Computed values

At the PBEsol level, antifluorite Rb2S in Fm-3m shows a lattice constant a of 7.680 Å, a density of 2.976 g/cm³ and a mean distance to the nearest neighbour of 3.326 Å. As measured, it has a = 7.65 Å and a density of 2.91 g/cm³ (cubic, 298 K).
According to PBE, orthorhombic InSbTe₃ in Immm, #71 (at 4 GPa) has a lattice constant a of 4.294 Å, a lattice constant b of 6.133 Å, a lattice constant c of 22.45 Å, a density of 6.959 g/cm³ and a mean distance to the nearest neighbour of 3.021 Å.
At the r2SCAN level, CoPt2RuSi4 in Pm (at 1.5 GPa) shows a lattice constant a of 5.420 Å, a lattice constant b of 3.305 Å, a lattice constant c of 6.118 Å, a density of 10.04 g/cm³, a mean distance to the nearest neighbour of 2.344 Å and a shortest distance from Si to its first shell of neighbours of 2.287 Å.
According to PBEsol, Co4Cu in Cm (-2% uniaxial strain along [100]) has a lattice constant a of 8.898 Å, a lattice constant b of 2.485 Å, a lattice constant c of 9.462 Å, a density of 9.507 g/cm³, a mean distance to the nearest neighbour of 2.409 Å and a shortest distance from Cu to its first shell of neighbours of 2.414 Å.